Calculated properties

- Co1 Mo1 Si1 [F-43m]: r2SCAN density of states within about 0.2 eV of the Fermi energy 1.023 states/eV per atom, Fermi-surface average of vF 1.957 10⁵ m/s, spin polarization around the Fermi energy 85.57 %, largest atomic spin magnetic moment 0.494 μ_B
- C1 N2 Nb2 Ta1 [I4mm]: r2SCAN mass per unit volume 10.26 g/cm^3, average nearest-neighbour interatomic distance 2.152 Å, lattice constant a 3.135 Å, c lattice constant 13.39 Å, average Ta-site bond length (6 nearest neighbors) 2.204 Å
- Nb2 Ru5 Ta3 [P2/m]: PET-OMat-S (machine-learned potential) lowest q = 0 optical phonon frequency ν_opt (minus sign if imaginary) -82.85 cm-1
- Hf3ZrSe7Te, sheet, +4.8% biaxial strain in its plane: PBE E_vac − E_VBM 5.41 eV
- rhombohedral Sb [R-3m], +2.4% biaxial strain in the (0001) plane: r2SCAN energy difference ΔE with respect to the unstrained lattice 11.11 meV atom⁻¹, ⟨σ∥⟩ (tension positive) 2.278 GPa
- elpasolite Cs2NaYCl6, at 1.5 GPa: revPBE conduction-band effective mass 1.36 mₑ
- Cd2 Se1 Sn1 Te2 [P3m1]: PET-OMat-S (machine-learned potential) (remark: doubtful: it includes the strain energy of another functional's geometry) formation enthalpy -0.34 eV per atom
- Hf2 O7 Sb2 [Fd-3m]: SevenNet-0 (machine-learned potential) vL (polycrystal) 5.657 km s⁻¹, aggregate shear-wave velocity VS 2.966 km s⁻¹, θD^el 413.7 K
- Au1 Mn2 Zn1 [P4/mmm]: PBE density of states within about 0.4 eV of the Fermi energy 0.677 states/eV per atom, largest atomic spin magnetic moment 3.614 μ_B
- α-LiAlO2 [R-3m], +2.4% uniaxial strain along [1-100]: CHGNet 0.3.0+D3(BJ) (machine-learned potential) mean atomic volume 8.1 A^3/atom; vs expt.: unstrained LiAlO2 (P41212): volume = 10.43 Å³/atom (345 K, diffraction)
- Ge1 Si2 Sn1 [P-4m2]: LAK lowest q = 0 optical phonon frequency ν_opt (minus sign if imaginary) 99.37 cm-1
- Ge2 N8 Si1 Sn3 [Pm], -0.75% biaxial strain in the (100) plane: r2SCAN calculated bandgap energy 1.50 eV